Computed values

crystal, symmetry, case, theory, remark, incompressibility [GPa], measured
Ag3In2, No. 164, -, DFT (PBEsol), -, 81, -
SnSi4C5, No. 156, -, DFT (r2SCAN), -, 202, -
chalcopyrite CuAlSe2, -, -, AM05, -, 73, bulk modulus 84 GPa (chalcopyrite)
Co2NiCuAl4, No. 25, -, DFT (r2SCAN), -, 176, -
hcp Sc, -, -, BEEF-vdW, -, 54, bulk modulus 56.6 GPa (CRC Handbook value)
TiTaFeNi, F-43m, -, MACE-MPA-0 (machine-learned potential), -, 174, -
RbVN2, Fd-3m, -, DFT (LDA), -, 117, -
rock-salt ZnTe, No. 225, -, MACE-MPA-0 (machine-learned potential), -, 47, "ZnTe (cubic ZnS type, F-43m): bulk modulus 51 GPa (mean cation polyhedral modulus, equals crystal's by symmetry)"
Ca2TaCo4Si3, No. 115, -, DFT (PBEsol), -, 134, -
Sc4SnSe3, Cmmm, on the lattice of Sc4GeSe3, PET-OMat-S (machine-learned potential), -, 91, -
Rh2ZnCoBi8, No. 139, -, DFT (PBEsol), -, 84, -
PtAs, No. 194, -, hybrid DFT (HSE06), -, 153, -
TaCo2Al5, No. 139, -, EAM (force field), doubtful: it relaxed to a cell whose proportions differ from the given one's by over 8%, 122, -
Y2PdAu3Ga4, P-4m2, on the lattice of Y2PdCu3Ga4, PET-OMat-S (machine-learned potential), -, 166, -
Ba2LaNbO6, No. 12, -, DFT (r2SCAN), -, 130, -
VFeCoAu, No. 47, -, DFT (PBEsol), doubtful, 200, -
V4AuAlSi2, No. 187, -, DFT (r2SCAN), -, 135, -
Hf3NiO, No. 63, -, PET-OMAD-S (machine-learned potential), -, 160, -
MgZr3Pt2, P4/mmm, -, DFT (r2SCAN), -, 127, -
BaNbP2O8, No. 164, -, SevenNet-0 (machine-learned potential), -, 64, -
Mg7Ga, No. 187, -, MACE-MPA-0 (machine-learned potential), -, 38, -
KTaO3, No. 148, -, SevenNet-0+D3(BJ) (machine-learned potential), -, 75, "KTaO3 (cubic perovskite, Pm-3m): bulk modulus 235 GPa (adiabatic)"
VReFe4, No. 216, -, PET-OMat-S (machine-learned potential), -, 199, -
HfGeO4, Cmmm, -, DFT (PBEsol), -, 228, HfGeO4 (I41/a): bulk modulus 242 GPa